formula & space group & method & result & lab value \\
\hline
orthorhombic Hf$_2$GeSiO$_8$ & Cmmm & DFT-PBE & density 7.508 g cm⁻³; average distance from each atom to its closest neighbor 1.888 Å; cell length a 6.467 Å; b 6.620 Å; unit-cell edge length c 6.051 Å; average nearest-neighbor distance at the 6-coordinate Hf site 2.071 Å & - \\
cubic Zr$_3$Al & Pm$\bar{3}$n & DFT-PBEsol & density 6.067 g cm⁻³; average distance from each atom to its closest neighbor 2.821 Å; cell length a 5.480 Å; average nearest-neighbor distance at the 14-coordinate Zr site 3.184 Å & Zr3Al (Pm-3m): density = 5.971 g/cm³ (X-ray density) \\
rhombohedral CdGeN$_2$ & R3m & DFT-PBEsol & density 6.550 g cm⁻³; average distance from each atom to its closest neighbor 1.925 Å; cell length a 3.296 Å; unit-cell edge length c 17.22 Å & - \\
monoclinic MnCr$_2$CoB$_2$ & Cm & DFT-PBEsol & density 7.606 g cm⁻³; average distance from each atom to its closest neighbor 2.113 Å; cell length a 7.082 Å; b 4.113 Å; unit-cell edge length c 5.041 Å; β angle of the conventional unit cell 134.6 ° & - \\
tetragonal HfVNi$_2$ & P4/mmm & DFT-PBEsol & density 10.55 g cm⁻³; average distance from each atom to its closest neighbor 2.537 Å; cell length a 2.966 Å; unit-cell edge length c 6.204 Å; average nearest-neighbor distance at the 8-coordinate V site 2.456 Å & - \\
rhombohedral TlBe$_2$BO$_3$F$_2$ & R32 & DFT-PBE & density 4.473 g cm⁻³; average distance from each atom to its closest neighbor 1.627 Å; cell length a 4.471 Å; unit-cell edge length c 20.53 Å; average nearest-neighbor distance at the 6-coordinate Tl site 2.890 Å & a = 4.439, c = 19.942 Å (293 K, diffraction) \\
tetragonal Mo & I4/mmm & DFT-PBE & density 9.894 g cm⁻³; average distance from each atom to its closest neighbor 2.639 Å; cell length a 2.639 Å; unit-cell edge length c 4.626 Å; average nearest-neighbor distance at the 12-coordinate Mo site 2.861 Å & Mo (Im-3m): density = 10.22 g/cm³ (at STP) \\
ScAuGe & P42/mmc & DFT-PBE & density 8.045 g cm⁻³; average distance from each atom to its closest neighbor 2.785 Å & - \\
ScSbSe3 & Pnma & PBE+D3(BJ) & density 5.772 g cm⁻³; average distance from each atom to its closest neighbor 2.687 Å; cell length a 11.00 Å; b 3.943 Å; unit-cell edge length c 10.70 Å; average nearest-neighbor distance at the 6-coordinate Sc site 2.767 Å & - \\
LaB4 & P4/mbm & DFT-r2SCAN & density 5.394 g cm⁻³; average distance from each atom to its closest neighbor 1.977 Å; cell length a 7.319 Å; unit-cell edge length c 4.187 Å; average nearest-neighbor distance at the 18-coordinate La site 2.919 Å & density = 5.4 g/cm³ (tetragonal, theoretical density), a = 7.324, c = 4.181 Å \\
cubic V & Im$\bar{3}$m & DFT-PBEsol & density 6.525 g cm⁻³; average distance from each atom to its closest neighbor 2.563 Å; cell length a 2.960 Å; average nearest-neighbor distance at the 8-coordinate V site 2.563 Å & density = 6.1 g/cm³ (bcc), a = 3.039 Å (293 K) \\
monoclinic CuInW$_2$O$_8$ & P2 & DFT-PBEsol & density 8.069 g cm⁻³; average distance from each atom to its closest neighbor 1.902 Å; cell length a 4.787 Å; b 5.801 Å; unit-cell edge length c 4.997 Å; β angle of the conventional unit cell 91.24 ° & - \\